DFT results

TaCl3 in #12; optB88-vdW; Ta spin moment: 0.00 μ_B
defect chalcopyrite HgGa2Se4 in I-4; r²SCAN-L; volume: 26.4 Å³/atom
chalcopyrite CdSnP2 in #122; AM05; calculated E_gap: 0.42 eV [measured: band gap 1.23 eV (77 K, direct, A transition, photoluminescence)]
rock-salt RbI in Fm-3m; PBE+D3 (remark: of the electrons alone, at long wavelengths); RI: 1.68; optical anisotropy Δn: 0.000 [measured: refractive index 1.68 (at 580 nm)]
rutile CoF2; RPBE; Co spin moment: 2.56 μ_B [measured: ordered moment 2.57 μB (for Co, at a low temperature)]
Sr2Bi2O5 in #62; GGA-PBEsol; volume: 18.6 Å³/atom
Mn3Al2Si3O12 in #230; r²SCAN; calculated lowest direct bandgap: 3.71 eV
anglesite (PbSO4) in #62; LAK; ΔH_f: -1.67 eV per atom [measured: formation enthalpy -219.9 kcal/mol (BaSO4 type, 298 K)]
RbPb2Cl5 in #14; vdW-DF3-opt2; a-axis length: 8.969 Å; lattice parameter b: 7.938 Å; lattice constant c: 12.469 Å; unit-cell angle β: 90.20 °
Mo2N in I41/amd; HSE06+D3; Mo spin moment: 0.00 μ_B
MgCr2O4 in #227; r²SCAN+D4; volume: 10.6 Å³/atom [measured: volume 10.33 Å³/atom (diffraction)]
orthorhombic YTiO3; vdW-DF-cx; Ti spin moment: 0.62 μ_B [measured: ordered moment 0.753 μB (for Ti, 2 K, neutron powder diffraction)]
GaCl3 in C2/m; BLYP (remark: it relaxed far from the starting structure); ΔH_f: -1.17 eV per atom [measured: formation enthalpy -525 kJ/mol (298 K, thermochemical tables)]
HgF2 in Fm-3m; GGA-PBEsol; a-axis length: 5.540 Å [measured: a = 5.537 Å (fluorite, 298 K)]
413 MAX phase AlTi4N3; r²SCANh; c33: 407 GPa; c44: 176 GPa; c66: 168 GPa
LiCu3TiS4 in #215, single point on the r2SCAN geometry; HSE; calculated lowest direct bandgap: 3.03 eV